{"formula": "HfPt4Zn3", "sg": "No. 51", "xc": "r²SCAN", "calculated energy band gap [eV]": 0.00}
{"formula": "GaAlAsP", "sg": "No. 160", "xc": "evGW0", "calculated energy band gap [eV]": 2.23}
{"formula": "Sc3Te2Se2", "sg": "No. 12", "xc": "r2SCAN+rVV10", "calculated energy band gap [eV]": 0.00}
{"formula": "TmCoGe", "sg": "No. 62", "xc": "r²SCAN", "remark": "4f levels left out", "calculated energy band gap [eV]": 0.00}
{"formula": "Li2Pd2Si", "sg": "No. 139", "xc": "r2SCAN+rVV10", "calculated energy band gap [eV]": 0.00}
{"formula": "Sr2Pb3O8", "sg": "C2/m", "xc": "an optimally tuned hybrid with spin-orbit coupling", "calculated energy band gap [eV]": 2.94}
{"formula": "AcAsO", "sg": "No. 17", "xc": "HSE06", "calculated energy band gap [eV]": 1.09}
{"formula": "chalcopyrite CdGeAs2", "xc": "HSE06", "calculated energy band gap [eV]": 0.52, "expt.": "band gap = 0.53 eV"}
{"formula": "Cs2GeI2Cl4", "sg": "No. 139", "xc": "HSE06", "calculated energy band gap [eV]": 1.79}
{"formula": "chalcopyrite AgGaSe2", "xc": "an optimally tuned hybrid with spin-orbit coupling", "calculated energy band gap [eV]": 1.67, "expt.": "band gap = 1.7 eV (optical absorption edge)"}
{"formula": "ScGaO3", "sg": "No. 12", "xc": "DD-RSH-CAM with spin-orbit coupling", "calculated energy band gap [eV]": 6.80}
{"formula": "Sc2Co3Al", "sg": "No. 166", "xc": "r²SCAN", "calculated energy band gap [eV]": 0.00}